Simulation summary

CsSnF2Br (Cm), +0.75% uniaxial strain along [010]
functional: GGA-PBEsol
volume: 29.9 Å^3/atom

B3 BeTe
functional: GGA-PBEsol
remark: without LO-TO splitting
highest phonon wavenumber at q = 0 (without LO–TO splitting): 472 cm⁻¹
measured: BeTe (F-43m): highest zone-centre phonon = 461 cm⁻¹ (film, Raman scattering)

Ti3Ge5As (C2)
functional: r²SCAN
mean density of states in a window of roughly ±0.2 eV centred on EF: 0.343 states/eV per atom

Cd3S2Se (Immm), 1 GPa
functional: HSE
longest Cd–neighbour distance in the first coordination sphere: 2.818 Å
volumetric change: -1.267 %